Calculations on gamma-TiCu with r2SCAN yield a resistivity times mean free path, ρλ (in the basal plane) of 9.758 10⁻¹⁶ Ω m² and a resistivity times mean free path, ρλ (along c) of 16.05 10⁻¹⁶ Ω m².

With MACE-MPA-0+D3(BJ) (machine-learned potential), we obtain for rock-salt strontium sulfide a longitudinal speed of sound in a polycrystal of 5.203 km/s, a transverse speed of sound in a polycrystal of 3.095 km/s and an elastic Debye temperature of 340.8 K.

With LDA, we obtain for half-Heusler MgNiSb (space group F-43m, cubic) a density of states within about 0.2 eV of the Fermi level of 0.452 states/eV per atom, a mean Fermi velocity of 7.114 10⁵ m/s, a shear modulus (Hill average) of 52.23 GPa, a Young's modulus (Hill average) of 133.6 GPa, an elastic constant C11 of 172.2 GPa and an elastic constant C12 of 64.70 GPa.

With PBEsol, we obtain for cubic cadmium sulfide (space group F-43m, cubic) (-1.2% (001) biaxial strain) a density of 4.864 g/cm³, a mean distance to the nearest neighbour of 2.521 Å, a shortest distance from S to its first shell of neighbours of 2.521 Å, a longest distance from S to its first shell of neighbours of 2.521 Å and a strain normal to the (001) plane of 1.750 %. Measurements on unstrained CdS (cubic, F-43m) find a density of 4.82 g/cm³.

With LDA, we obtain for antifluorite magnesium germanide (space group Fm-3m, cubic) a volume of 21 Å³/atom.

Calculations on TaMo2 (space group P-3m1, trigonal) with PBEsol yield a formation energy of -0.1 eV/atom.

Calculations on rutile SnO2 (space group P42/mnm) (-3% biaxial strain in the (001) plane) with PBEsol yield a lattice constant a of 4.627 Å, a lattice constant c of 3.291 Å, a density of 7.103 g/cm³, a mean distance to the nearest neighbour of 2.010 Å, a shortest distance from O to its first shell of neighbours of 2.010 Å and a longest distance from O to its first shell of neighbours of 2.073 Å. As measured, unstrained SnO2 (P42/mnm) has a density of 7 g/cm³ (288 to 298 K). As measured, unstrained SnO2 (rutile, P42/mnm) has a = 4.737, c = 3.186 Å (low temperature).

With PBEsol, we obtain for C15 ZrZn2 (space group Fd-3m, cubic) (-2% uniaxial strain parallel to [001]) a resistivity times mean free path, ρλ (along c) of 10.08 10⁻¹⁶ Ω m², an energy relative to the unstrained cell of 3.079 meV/atom and a uniaxial stress, positive in tension of -3.168 GPa.

Calculations on NaInS2 (space group R-3m, rhombohedral) with GW (G0W0@PBE) yield a theoretical band gap of 2.9 eV. In the lab, it shows a band gap of 2.3 eV.

With r2SCAN, we obtain for L12 YPt3 a lowest optical phonon at the zone centre (negative if imaginary) of 118.3 cm⁻¹.

With r2SCAN, we obtain for Hf2Ge (space group I4/mcm, tetragonal) a volume of 19 Å³/atom.

With GW (G0W0@PBE), we obtain for half-Heusler LiMgP (space group F-43m, cubic) a theoretical band gap of 2.3 eV. As measured, it has a band gap of 2.43 eV (optical).

With HSE06@PBE, we obtain for Ca2PI (space group R-3m, rhombohedral) (-2.4% (11-20) biaxial strain) a theoretical smallest direct gap of 2.603 eV.

With PBEsol, we obtain for rock-salt indium antimonide a density of states within about 0.2 eV of the Fermi level of 0.622 states/eV per atom, a mean Fermi velocity of 10.19 10⁵ m/s, a shear modulus (Hill average) of 13.03 GPa, a Young's modulus (Hill average) of 36.31 GPa, an energy relative to the zinc blende structure of 84.90 meV/atom and a Poisson's ratio (Hill average) of 0.393. When InSb (F-43m) is measured, the shear modulus is 23 GPa (isotropic average) and the Poisson's ratio is 0.298 (isotropic average of measured elastic constants). When InSb (zincblende, F-43m) is measured, the Young's modulus is 61.9 GPa (isotropic polycrystal average).

With MS2, we obtain for cubic scandium fluoride (remark: doubtful) an electron effective mass of 1.64 m_e.

Calculations on divanadium carbide (space group P-3m1, trigonal) with r2SCAN yield a resistivity from phonons at 300 K (in the basal plane) of 24.32 μΩ cm, a resistivity from phonons at 300 K (along c) of 20.27 μΩ cm, an electron-phonon coupling constant λ of 0.168 and an electrons' mean free path at 300 K of 11.16 nm.

With PBEsol, we obtain for WMoB (space group P3m1, trigonal) (with the lattice vectors of WMoC) a resistivity from phonons at 300 K (in the basal plane) of 12.97 μΩ cm, a resistivity from phonons at 300 K (along c) of 7.947 μΩ cm, an electron-phonon coupling constant λ of 0.324 and an electrons' mean free path at 300 K of 10.05 nm.

With r2SCAN, we obtain for TaWN (space group P3m1) a resistivity times mean free path, ρλ (mean over directions) of 6.469 10⁻¹⁶ Ω m², a resistivity times mean free path, ρλ (in the basal plane) of 6.985 10⁻¹⁶ Ω m², a resistivity times mean free path, ρλ (along c) of 5.636 10⁻¹⁶ Ω m², a Poisson's ratio (Hill average) of 0.389, a longitudinal speed of sound in a polycrystal of 5.062 km/s and a transverse speed of sound in a polycrystal of 2.155 km/s.

Calculations on zinc-blende cadmium telluride (space group F-43m, cubic) (+1.6% uniaxial strain parallel to [110]) with Stillinger-Weber (force field) yield a volume of 35 Å³/atom. As measured, unstrained CdTe (F-43m) has a volume of 34.01 Å³/atom (diffraction).

Calculations on NiAs-type SnCu (-2% uniaxial strain parallel to [0001]) with SevenNet-0 (machine-learned potential) yield an energy relative to the unstrained cell of 2.029 meV/atom and a uniaxial stress, positive in tension of -1.731 GPa.

With PET-OMAD-S (machine-learned potential), we obtain for scandium arsenide (space group Fm-3m, cubic) (with the lattice vectors of ScS) a shear modulus (Hill average) of 66.51 GPa, a Young's modulus (Hill average) of 174.9 GPa, an elastic constant C11 of 385.6 GPa, an elastic constant C12 of 43.90 GPa, an elastic constant C44 of 30.99 GPa and a Poisson's ratio (Hill average) of 0.315.

With SevenNet-0 (machine-learned potential), we obtain for TaCoNiAl (space group P4mm, tetragonal) a shear modulus (Hill average) of 51.97 GPa, a Young's modulus (Hill average) of 142.3 GPa, an elastic constant C11 of 218.4 GPa, an elastic constant C12 of 153.0 GPa, an elastic constant C13 of 161.2 GPa and an elastic constant C33 of 253.8 GPa.

Calculations on ordered MgS0.5Se0.5 (space group P-4m2, tetragonal) with PBEsol yield a density of 2.730 g/cm³, a mean distance to the nearest neighbour of 2.486 Å, a lattice constant a of 4.098 Å, a lattice constant c of 5.782 Å and a mean distance from the Mg site to its 4 nearest neighbours of 2.508 Å.

With PBEsol, we obtain for lithium zinc phosphide (space group F-43m, cubic) (remark: doubtful) a mean lattice thermal conductivity at 300 K of 9.633 W/(m K) and a mean lattice thermal conductivity at 300 K with a single isotope of each element of 9.840 W/(m K).